Calculated properties

Compound & Symmetry & Case & Theory & Remark & Result & lab value \\
\hline
GeC & P-6m2 & -2% biaxial strain in the (0001) plane & DFT-HSE06 & - & calculated band gap 1.13 eV & - \\
triclinic ordered Si$_{0.25}$Ge$_{0.75}$S$_{1.5}$Se$_{0.5}$ & P1, No. 1 & - & DFT-r2SCAN & - & hole mass (harmonic mean over directions) 1.735 m_e & - \\
rhombohedral CdZn$_{5}$Te$_{6}$ & R3m, No. 160 & - & DFT (LDA) & doubtful: it includes the strain energy of another functional's geometry & formation energy -0.24 eV/atom & - \\
SrCdO2 & P3_121 & - & DFT-PBEsol & without LO-TO splitting & highest zone-center phonon 525 cm-1 & - \\
rhombohedral Cd$_{2}$Ga$_{2}$O$_{5}$ & R3m, No. 160 & - & DFT-PBEsol & - & shear modulus (Hill average) 23.87 GPa; Young's modulus (Hill average) 67.90 GPa; elastic constant C11 167.0 GPa; elastic constant C12 137.8 GPa; elastic constant C13 109.4 GPa; elastic constant C33 275.6 GPa & - \\
cubic NbO & Pm$\bar{3}$m, No. 221 & +0.5% uniaxial strain along [111] & DFT-r2SCAN & without LO-TO splitting & highest zone-center phonon 492 cm-1 & - \\
trigonal K$_{2}$AlF$_{6}$ & P$\bar{3}$m1, No. 164 & - & DFT-PBEsol & - & formation energy -2.84 eV/atom & - \\
rhombohedral SrZrO$_{3}$ & R$\bar{3}$c, No. 167 & - & PET-OMat-S (machine-learned potential) & - & volume 14.2 Å³/atom & SrZrO3 (Pnma): volume = 13.79 Å³/atom (diffraction) \\
rhombohedral ordered In$_{0.4}$Al$_{0.6}$As$_{0.4}$Sb$_{0.6}$ & R3m, No. 160 & - & DFT-HSE06 & doubtful: the gap is so narrow that the bands may be inverted & hole mass (harmonic mean over directions) 0.148 m_e & - \\
rhombohedral ordered Cd$_{0.4}$Zn$_{0.6}$Se$_{0.6}$Te$_{0.4}$ & R3m, No. 160 & +1% biaxial strain in the (11-20) plane, other dimensions held & Stillinger-Weber (force field) & without LO-TO splitting & highest zone-center phonon 306 cm-1 & - \\
HgZn2Se3 & Cc & - & PET-OMat-S (machine-learned potential) & - & formation energy -0.53 eV/atom & - \\
rhombohedral Sb & R$\bar{3}$m, No. 166 & -0.5% biaxial strain in the (11-20) plane & HSE12 & doubtful: the k-mesh, or the interpolation on it, may be too coarse & density of states within about 0.2 eV of the Fermi level 0.043 states/eV per atom & - \\